Computed values

According to r²SCAN+rVV10, the (001) surface of Dy5Sb2 (space group Cmcm) has a work function φ of 3.27 eV. At the the Boltzmann equation for a metal (on r²SCAN's electron-phonon coupling, with PBEsol's spin-orbit correction) level, Ba3LaAu4 (space group P4/mmm) shows an electron MFP at 300 K (r²SCAN, incl. SOC correction if any) of 4.1 nm, a phonon-limited electrical resistivity at 300 K of 44.13 μΩ·cm, a r2SCAN resistivity of a square wire of width 8 nm at 300 K, including any spin-orbit correction of 54.1 μΩ·cm, a r2SCAN Drude scattering time τ of electrons at 300 K, including any SOC correction of 7.7 fs, a ρ_max/ρ_min over directions (r2SCAN, SOC-corrected where applicable) of 1.09 and a phonon-limited resistivity at 300 K along the most conductive direction (r2SCAN, with any spin-orbit correction) of 42.89 μΩ·cm. According to HSE06 hybrid DFT, Y2ScN3 (space group C2/m) has a computed direct band gap of 1.62 eV. According to Slack's formula on r²SCAN's elastic constants, Sm2SiO4Se (space group Pbcm) has a lattice thermal conductivity at 300 K from the Slack model of 4.3 W/(m·K). According to HSE06 with independent particles, at long wavelengths, YCuTe2 (space group P2/m) has a static-limit birefringence Δn(0) at the HSE06 independent-particle level of 0.038 and a zero-frequency refractive index n(0) from HSE06 bands in the IPA of 3.07. According to DD-r²SCANH, LiMgVO4 (space group Cmcm) has a computed band-gap energy of 6.49 eV. When LiMgVO4 (Cmcm) is measured, the band gap is 3.43 eV (powder, UV-Vis diffuse reflectance). According to r2SCAN meta-GGA, VFe2B4 (space group Immm) has a largest atomic magnetic moment of 2.15 Bohr magnetons, a net magnetization of 0.00 T, an abs(P(EF)) of 0.00 % and a ferromagnetic stabilization energy relative to the lowest competing magnetic order of -21 meV per magnetic atom. At the Slack's formula on r²SCAN's elastic constants level, CuAl3As2Se2 (space group P-4m2) shows a lattice thermal conductivity at 300 K from the Slack model of 6.1 W/(m·K). According to GGA-PBEsol, FePt8 (space group P-1) has a mean current spin polarization ⟨P⟩ (e-ph scattering only) of 32 %, a maximum spin polarization of the phonon-limited current over all directions of 43 %, a magnitude of the mean phonon-limited current spin polarization of 32 % and a phonon-limited electrical resistivity at 300 K in the lowest-resistivity direction of 17.10 μΩ·cm. According to a photodiode's simulation (drift-diffusion, with HSE06's gap and AMSET on r²SCAN's bands), Ba4In2Te2Se5 (space group P4/mbm) has a photodetector bandwidth of 0.32 GHz, a product of 3 dB bandwidth and QE of 0.32 GHz, a photodiode saturation current density of 21.8 A/cm² and a QE (λ = 355 nm) of 100 %. According to the Bethe-Salpeter equation (on r²SCAN's bands), MgSeO3 (space group Pnma) has an Eb^BSE (lowest singlet exciton) of 1.174 eV, an exciton singlet–triplet splitting of 859.6 meV, an oscillator strength of the first bright exciton along its strongest polarization direction of 6.9 per nm³, a total oscillator strength of the lowest bright exciton of 2.29 per nm³, an energy difference ΔE between the first non-dark singlet state and the lowest singlet state of 123 meV and an energy of the first bright exciton relative to the lowest singlet exciton of 123 meV. At the r²SCAN+rVV10 level, chalcopyrite MgSnAs2 shows a maximum directional lattice thermal conductivity at 300 K from the Boltzmann transport equation with r2SCAN of 13.43 W/(m·K) and an increase in lattice thermal conductivity on isotopic purification at 300 K (dispersion-corrected r2SCAN) of 1.96 %. At the HSE06 hybrid DFT level, Sr3Al2O6 (space group C2/c) (remark: without LO-TO splitting) shows a highest Γ-point phonon frequency of 833 cm⁻¹. At the r2SCAN meta-GGA level, a CuHg2GaS4(20-1) slab (space group Cm) shows an E_surf of 0.26 J/m². At the r2SCAN meta-GGA level, a BaCa2UN4(110) slab (space group Fmm2) shows an E_surf of 1.09 J/m². At the r²SCAN+rVV10 level, Ag2CdSnTe4 (space group I-42m) shows a magnetic moment per atom of 0.00 μB per atom. According to Boltzmann equation in r²SCAN+rVV10, K2SnTe5 (space group I4/mcm) has a ratio of coherence conductivity κc to total lattice thermal conductivity κL at 300 K (BTE with the r2SCAN functional) of 14.00 %, a ratio of maximum to minimum directional lattice thermal conductivity at 300 K from the Boltzmann transport equation with the r2SCAN functional of 2.12, a lowest principal lattice thermal conductivity at 300 K from the phonon Boltzmann equation with r2SCAN force constants of 0.55 W/(m·K), a mean phonon Γ/ω at 300 K (r2SCAN BTE) of 3.00 % and an average κ_lat (r2SCAN+vdW, 300 K) of 0.76 W/(m·K). At the phonons alone in PBEsol, with the spins held in order, at 300 K level, Fe7Pd6 (space group Pbam) shows a mean free path of conduction electrons at 300 K limited by lattice vibrations alone of 30.6 nm and a phonon-limited electrical resistivity at 300 K of 9.50 μΩ·cm. According to Boltzmann transport at a constant relaxation time (r²SCAN's bands fitted to HSE06's, with spin-orbit coupling), Ca2CdSb2 (space group Pnma) (temperature: 900, bands: hse06, doping: 19) has a Seebeck coefficient at 900 K and an electron concentration of 10¹⁹ cm⁻³ in the constant relaxation time approximation of -310 uV/K, a m*_cond (10¹⁹ electrons/cm³, 900 K) of 0.35 m₀, an electron Fermi-surface complexity factor (carrier density 10¹⁹ cm⁻³, T = 900 K) of 1.8, a maximum n-type power factor at 900 K (τ = 10 fs) of 21.2 μW/(cm K²), a peak thermoelectric power factor (PF) for electrons along the most favorable axis at 900 K with a constant relaxation time of 10 fs of 50.1 μW/(cm K²) and an n-type power factor anisotropy at 900 K (best-axis peak over worst-axis value at the same doping) of 12.3. According to r2SCAN meta-GGA, a Ba3Au2Sn3(010) slab (space group Cmcm) has an E_surf of 0.56 J/m². According to r2SCAN meta-GGA, an ordered Mg0.5Cd0.5Se(100) slab (space group Pna21) has an E_surf of 0.41 J/m². At the r2SCAN meta-GGA level, a Gd2ZrO5(21-1) slab (space group P21/c) shows an E_surf of 0.98 J/m². At the HSE06 hybrid DFT level, Cu2BeGeTe4 (space group I-4) shows a computed direct band gap of 1.03 eV. At the r2SCAN meta-GGA level, a LaRh6Si4(10-10) slab (space group P-6m2) shows an E_surf of 2.07 J/m².